Calculated properties

crystal; space group; experiment; functional; formation energy [eV per atom]
La₅AgTe₈; I4̄; -; r2SCAN+rVV10; -1.7
TlWOCl4; C2/m; -; r2SCAN+U+rVV10; -1.3
LaAmZr₂O₇; Imma; -; r2SCAN meta-GGA; -3.7
Si(SO4)2; C2/m; -; r2SCAN+rVV10; -1.6
CrF₅ (chromium pentafluoride); C2/c; CrF5 (Pbcm): formation enthalpy -1244 kJ/mol (give or take 0.021, at 298 K, from gas-phase and heterogeneous equilibria); r2SCAN+U+rVV10; -2.2
Sr8ON4; F-43m; -; r2SCAN+rVV10; -1.0
HfTiPdAg; P4mm; -; r2SCAN meta-GGA; -0.4
La5BiSb4; R-3m; -; r2SCAN+rVV10; -1.5
Ca₄Zn₃FeSi₈O₂₄; P1; -; r2SCAN+U; -3.0
C₈H₇N₃O₃; Cc; -; r2SCAN+rVV10; -0.1
C₁₁H₁₈O₄; P2₁; -; r2SCAN+rVV10; -0.3
LaPt₂SnSi; P4/nmm; -; r2SCAN meta-GGA; -1.1